First-principles data

crystal; symmetry; case; expt.; method; remark; mean atomic volume [Å^3/atom]
tetragonal Ta4TiNbFe2; P4/mmm; -; -; MACE-MPA-0 (machine-learned potential); -; 16
cubic Cd3SbBr3; Pm-3m; -; -; HSE06; -; 29
Sc4BiS3; Pmmm; -; -; MACE-MPA-0 (machine-learned potential); -; 20
monoclinic SnGeSSe; P2_1/m; +2% biaxial strain in the (001) plane; -; r²SCAN+rVV10; -; 25
orthorhombic Ba2Sc2S5; Ima2; -; -; PBEsol; -; 27
CaSnC2O6; R-3; -; -; LDA; -; 12
Ba2ScRuO6; Fm-3m; -; -; PBEsol; not the ground state; 13
orthorhombic Mo4Ir2PtAg; Pmm2; +0.75% biaxial strain in the (001) plane; -; PBEsol; -; 15
orthorhombic bismuth niobate; Cmc2_1; -2% uniaxial strain along [010]; unstrained BiNbO4 (P-1): volume = 13.55 Å³/atom (diffraction); PET-OMat-S (machine-learned potential); -; 14
hexagonal Zr6CrSb2; P-62m; -; -; r2SCAN; -; 22
orthorhombic Y3NbO7; Cmcm; +0.8% biaxial strain in the (001) plane; -; r2SCAN; -; 13
tetragonal TiAgPtAl; I-4m2; -; -; SevenNet-0 (machine-learned potential); -; 16
orthorhombic chromium diarsenide; Pnn2; at 7.5 GPa; -; r2SCAN; -; 17
Ag6HgGa; P4/mmm; -; -; LDA; -; 17
orthorhombic CaCuO2; Cmmm; +3% biaxial strain in the (010) plane; -; HISS; -; 12
trigonal TiTaNbN3; P3m1; -; -; r2SCAN; -; 10
orthorhombic HfTiMo2Si4; Pmm2; at 1.5 GPa; -; r2SCAN; -; 15
rhombohedral MgHg3S4; R3m; -; -; GAM; -; 27
orthorhombic potassium hydrosulfide; Pmm2; -; -; r²SCAN+D3(BJ); -; 20
trigonal zinc tetracyanoborate; P-3m1; -; -; r²SCAN+D3(BJ); -; 15
cubic TaCoSi; F-43m; -; -; PBEsol; -; 14
tetragonal Y2Pt4ZnPb3; P-4m2; -; -; PBEsol; -; 21
cubic Fe12Co3Ni; Pm-3m; -; -; PBEsol; -; 11
tetragonal Mg6SnAl; P4/mmm; +1.5% biaxial strain in the (100) plane; -; SevenNet-0 (machine-learned potential); -; 22